Calculated properties

Compound  Symmetry  Case  Method  Remark  Result  expt.
CuNi$_2$Sn  #123  -  PET-OMat-S (machine-learned potential)  -  elastic stiffness constant C$_{44}$ 75.11 GPa; Poisson's ratio (Voigt–Reuss–Hill average) 0.328; speed of sound (longitudinal, polycrystalline) 4.885 km/s; speed of sound (shear waves, polycrystal) 2.470 km/s; Debye temperature (elastic) 347.6 K  -
Na$_2$SiAsP  #46  -  HSE12s  -  calculated E$_g$ (direct) 1.779 eV  -
Sc$_6$ZrSnO$_2$  #8  -  WC  doubtful: it includes the strain energy of another functional's geometry  formation enthalpy -1.47 eV/atom  -
Ba$_3$Mn$_2$S$_6$  #139  ferromagnetic configuration  HSE  -  calculated electronic band gap 0.00 eV  -
Co$_3$PtGe$_4$  #12  -  BEEF-vdW  -  DOS within ~0.2 eV of E$_F$ 0.480 states/eV per atom  -
VNi$_2$Al  #123  -  HSE  -  mean atomic volume 11.6 Å3/atom  -
Ni$_2$AuCuIn$_8$  #89  -  GGA-PBEsol  -  DOS within ~0.4 eV of E$_F$ 0.426 states/eV per atom  -
LuTaS$_4$  #13  -  HSE  -  strong optical absorption onset E$_{onset}$ at 10 μm⁻¹ 2.365 eV; optical reflectivity at a wavelength of 589 nm 32.39 %; refractive index n (λ = 589 nm) 3.640; absorption index k at 589 nm 0.053; refractive index n (λ = 193 nm) 2.487; absorption index k at 193 nm 1.731  -
cubic SrSnO$_3$  -  +3% biaxial strain parallel to (111)  r²SCAN  -  mean atomic volume 14.0 Å3/atom  unstrained SrSnO3 (Pnma): volume = 13.13 Å³/atom (diffraction)
Ta$_5$CN$_4$  #166  -  LDA  -  formation enthalpy -1.17 eV/atom  -
Ta$_2$MoOs  #225  +3% biaxial strain parallel to (111)  r²SCAN  -  a-axis length 6.463 angstrom; crystallographic density D$_x$ 15.98 g/cm³; average nearest-neighbor distance 2.696 angstrom; minimum first-shell coordination distance d$_{min}$ of Os 2.703 angstrom; maximum distance from Os to its first-shell neighbors 2.830 angstrom; strain perpendicular to the (111) plane -2.377 %  -
C$_{18}$H$_{12}$Br$_4$  #2  -  HSE06+D3(BJ)  doubtful: the cell isn't fully relaxed  calculated electronic band gap 2.07 eV  -
ScSnIO6  P312  -  MS-B86bl  -  optical transition energy (median) 5.189 eV  -
Mg$_3$Zn$_4$Te$_7$  #8  -  BEEF-vdW  -  calculated electronic band gap 1.65 eV  -
Pb$_2$Ti$_4$O$_9$F$_2$  #12  -  GLLB-SC  -  CBM effective mass 2.07 m_0  -
Bi$_2$SiN$_2$O$_2$  #164  -  evGW0@r2SCAN  -  optical reflectivity at a wavelength of 589 nm 25.21 %; refractive index n (λ = 589 nm) 3.016; absorption index k at 589 nm 0.050; refractive index n (λ = 193 nm) 2.077; absorption index k at 193 nm 1.653  -
Zr4InCdC2  P-6m2  -  r²SCAN  -  DOS within ~0.2 eV of E$_F$ 0.506 states/eV per atom  -
C3I3Sb3  R-3c  at 3 GPa  LDA  -  CBM effective mass 0.42 m_0  -
BaHgAsF  #129  -  HSE  -  mean atomic volume 23.4 Å3/atom  -
Ge3Pb5  Fmm2  -  r²SCAN  -  crystallographic density D$_x$ 7.617 g/cm³; average nearest-neighbor distance 2.673 angstrom; a-axis length 8.902 angstrom; cell length b 9.213 angstrom; c-axis lattice parameter 13.33 angstrom; mean distance d$_{avg}$ of the 4 nearest atoms from the Pb site 2.898 angstrom  -
Ag$_2$CdSiS$_2$Se$_2$  #5  +1.6% biaxial strain parallel to (001)  HSE  -  a-axis length 13.33 angstrom; cell length b 5.774 angstrom; c-axis lattice parameter 5.594 angstrom; crystallographic density D$_x$ 4.930 g/cm³; average nearest-neighbor distance 2.342 angstrom; minimum first-shell coordination distance d$_{min}$ of Cd 2.594 angstrom  -
Nb$_4$VCo$_5$  #123  -  r²SCAN  -  DOS within ~0.2 eV of E$_F$ 0.995 states/eV per atom  -
P$_2$S$_2$Se  #71  -  r²SCAN  -  DOS within ~0.2 eV of E$_F$ 0.265 states/eV per atom  -
UFe₃B₂  P6/mmm  -  r²SCAN  -  minimum optical phonon frequency ω$_{min}$ at the Γ point (imaginary modes negative) -54.64 cm^-1  -